Comparing methods with experiment: volume

### La2GeI2 (P-3m1)
| source | value | notes |
|---|---|---|
| rVV10 | 38.09 Å³/atom | calculated |
| MACE-MPA-0+D3(BJ) (machine-learned potential) | 36.19 Å³/atom | calculated |
| DFT-PBE | 41.34 Å³/atom | calculated |
| r²SCAN+rVV10 | 37.67 Å³/atom | calculated |
| rev-vdW-DF2 | 37.26 Å³/atom | calculated |
| HSE06+D3 | 35.68 Å³/atom | calculated |
| r²SCAN+D4 | 38.31 Å³/atom | calculated |
| DFT-r2SCAN | 39.32 Å³/atom | calculated |
| lab | 37.29 Å³/atom | diffraction |

### K2BaS12O12 (P2/c)
| source | value | notes |
|---|---|---|
| DFT-r2SCAN | 20.28 Å³/atom | calculated |
| lab | 19.64 Å³/atom | diffraction |
| lab | 19.73 Å³/atom | diffraction |

### BaCoP2O7 (P-1)
| source | value | notes |
|---|---|---|
| PBE+U | 13.7 Å³/atom | calculated |
| r²SCAN+U | 13.12 Å³/atom | calculated |
| lab | 12.73 Å³/atom | diffraction |

### Gd7Pd3 (P63mc)
| source | value | notes |
|---|---|---|
| DFT-r2SCAN | 27.68 Å³/atom | calculated |
| DFT-PBE | 27.83 Å³/atom | calculated |
| lab | 27.07 Å³/atom | diffraction |